{"compound": "ordered Si₀.₅Ge₀.₅", "space_group": "#53", "method": "DFT (PBEsol)", "computed bandgap energy [eV]": 0.35, "expt.": "Si0.5Ge0.5 (alloy, amorphous): optical gap = 1.45 eV (film, hydrogenated a-Si,Ge:H, about 50 at.% Ge, glow discharge, Tauc plot)"}
{"compound": "B₄NP₂As", "space_group": "#25", "method": "B3LYP", "computed bandgap energy [eV]": 1.87}
{"compound": "InSc₂N₃", "space_group": "#164", "system": "+0.5% uniaxial strain along [0001]", "method": "LMBJ", "computed bandgap energy [eV]": 1.97}
{"compound": "TaGe", "space_group": "#109", "method": "r²SCAN+SOC", "computed bandgap energy [eV]": 0.00}
{"compound": "Sc₄S₇O", "space_group": "#8", "method": "HSE06 hybrid DFT", "computed bandgap energy [eV]": 2.16}
{"compound": "orthorhombic ZnGeN2", "space_group": "Pna21", "method": "revPBE0", "computed bandgap energy [eV]": 3.99, "expt.": "band gap = 3.4 eV (beta-NaFeO2-type orthorhombic, powder, UV-vis diffuse reflectance)"}
{"compound": "ScYO₄", "space_group": "#8", "system": "at 3 GPa", "method": "HSE06 hybrid DFT", "computed bandgap energy [eV]": 5.41}
{"compound": "ordered AlP₀.₄As₀.₆", "space_group": "#8", "method": "HISS", "computed bandgap energy [eV]": 2.39}
{"compound": "Bi2Se2IBr", "space_group": "Pm", "method": "DD-PBE0", "computed bandgap energy [eV]": 1.89}
{"compound": "BaSrPF", "space_group": "P4/nmm", "method": "r2SCAN meta-GGA", "computed bandgap energy [eV]": 1.70}
{"compound": "PdMn₃As", "space_group": "#115", "method": "r2SCAN meta-GGA", "computed bandgap energy [eV]": 0.00}
{"compound": "KRhTe2", "space_group": "P-3m1", "method": "HSE06 hybrid DFT", "computed bandgap energy [eV]": 0.96}
{"compound": "PdSrAs", "space_group": "#194", "system": "on the lattice of SrPdP", "method": "HSE03+SOC", "computed bandgap energy [eV]": 0.00}
{"compound": "CsCl-type ZnLa", "space_group": "#221", "method": "r²SCAN+SOC", "computed bandgap energy [eV]": 0.00, "expt.": "band gap = 0 eV (B2, a metal, no gap)"}
{"compound": "In6WO12", "space_group": "R-3", "method": "HSE06 hybrid DFT", "computed bandgap energy [eV]": 3.70}
{"compound": "Ga₄PtZn₃", "space_group": "#123", "method": "HISS+SOC", "computed bandgap energy [eV]": 0.00}
{"compound": "CaGe₂As₂", "space_group": "#12", "method": "r²SCAN+rVV10", "computed bandgap energy [eV]": 0.00}
{"compound": "La₆AsP₂Sb₃", "space_group": "#12", "method": "HISS", "computed bandgap energy [eV]": 0.00}
{"compound": "SrO₃", "space_group": "#41", "system": "on the lattice of CaO3", "method": "vdW-DF3-opt2", "computed bandgap energy [eV]": 2.20}
{"compound": "CsRbTe", "space_group": "F-43m", "method": "DFT (PBEsol)", "computed bandgap energy [eV]": 1.85}
{"compound": "Cd3IrAu2", "space_group": "P4/mmm", "system": "on the lattice of Mg3IrAu2", "method": "HSE06 hybrid DFT", "computed bandgap energy [eV]": 0.00}
{"compound": "Be₃Fe", "space_group": "#123", "system": "-1.6% uniaxial strain along [110]", "method": "r²SCAN-L", "remark": "not the ground state; doubtful: it relaxed to a cell whose proportions differ from the given one's by over 8%", "computed bandgap energy [eV]": 0.00}
{"compound": "ZnAg₂GeS₃Se", "space_group": "#8", "method": "HLE16", "computed bandgap energy [eV]": 1.41}
{"compound": "Sn₂Pb₃SeTe₄", "space_group": "#107", "method": "PBE0-1/3+SOC", "computed bandgap energy [eV]": 0.85}